First-principles data

1. GaY5Te4 (C2/m): r²SCAN+rVV10 bulk modulus 63 GPa
2. ScTi4N6 (Cmcm), (132) surface: r²SCAN surface energy 1.81 J/m2
3. SiSe2 (I-42d), (100) surface: r²SCAN surface energy 0.61 J/m2
4. In3SeS4 (Cm): r²SCAN density 4.40 g/cm³, energy above competing phases 92 meV/atom, cohesive energy 3.31 eV/atom, states at Fermi level 0.12 per eV per atom
5. MnZrGe (20-21) (P-62m): r²SCAN work function 3.96 eV
6. LiMg4RhF12 (I41md): r²SCAN volume 10.9 Å³/atom
7. MoCu3AsSe3 (Imm2): r²SCAN formation energy -0.31 eV/atom
8. ZnBe8Se9O37 (011) (P1): r²SCAN surface energy 0.46 J/m2
9. Mg2Si2AsP3 (C2), neutral Mg vacancy, Mg-rich: r²SCAN formation energy 4.13 eV
10. Ga5ZnHf (P4/mmm): r²SCAN bulk modulus 83 GPa
11. Al2Fe5Ti (P4/mmm): r²SCAN magnetic moment 1.23 μB/atom
12. Bi2Pb3S6 (R-3m), neutral bismuth vacancy: r²SCAN+rVV10 change of the net moment by a vacancy 1 μB
13. CdGa2Se4 (cadmium gallium selenide) (R3): r²SCAN+rVV10 magnetic moment 0.00 μB/atom
14. AlZn3CuPt9Ni2 (101) (Pmmm): r²SCAN adsorption energy of H by r2SCAN -0.72 eV, adsorption energy of OH by r2SCAN -0.26 eV, adsorption energy of H less that of OH by r2SCAN -0.46 eV
15. Al10Cu2La (Fmmm): r²SCAN shear modulus 43 GPa, Young's modulus 112 GPa
16. In8Ge6O28BP (-212) (P1): r²SCAN surface energy 1.03 J/m2
17. V7Sc3C8 (I4/m): GGA-PBEsol shear modulus 153 GPa, Young's modulus 371 GPa
18. KS6 (C2): r²SCAN+rVV10 formation energy -0.33 eV/atom
19. Nb3Rh8Pd5 (C2/m): r²SCAN density 11.58 g/cm³, energy above competing phases 40 meV/atom, cohesive energy 5.62 eV/atom, states at Fermi level 0.77 per eV per atom
20. Sn2ZrO6 (Cmmm): the study of doping limits (r²SCAN, against HSE06's band edges) p-type doping limit above the valence-band top 0.84 eV, n-type doping limit below the conduction-band bottom -1.16 eV
21. Ta2Zr4BeBr12 (11-1) (P-1): r²SCAN+rVV10 surface energy 0.30 J/m2
22. ZnHfAsN (Pmmn): r²SCAN volume 17.4 Å³/atom
23. Sc5O4N2 (130) (Cmcm): r²SCAN work function 1.75 eV
24. CsLiMnAs2 (I-4m2): r²SCAN magnetic moment 0.60 μB/atom
25. Co3LaKGe3 (P4/nmm): GGA-PBEsol formation energy -0.42 eV/atom
26. NiSn2 (Fm-3m), (331) surface, no spin: r²SCAN work function 4.41 eV
27. Cu12Sb3AsS16 (Amm2): r²SCAN+rVV10 bulk modulus 82 GPa
28. Si3SbAs3 (C2/m): the study of doping limits (r²SCAN+rVV10, against HSE06's band edges) p-type doping limit above the valence-band top -0.44 eV
29. Cu3Pt5Co15Ge (P-3m1): r²SCAN (remark: the magnetic order is undecided) magnetic moment 1.25 μB/atom
30. GeTe (germanium telluride) (Pca2_1), (100) surface plane: r²SCAN+D4 surface energy 0.18 J/m2
31. Al8Zr9C6 (P-3): r²SCAN density 5.07 g/cm³, cohesive energy 6.09 eV/atom, states at Fermi level 0.294 per eV per atom
32. PtTe2 (platinum ditelluride) (Pnnm): r²SCAN formation energy -0.24 eV/atom [experiment: PtTe2 (P-3m1): formation enthalpy -0.28 eV/atom (powder, 298.15 K, calorimetry)]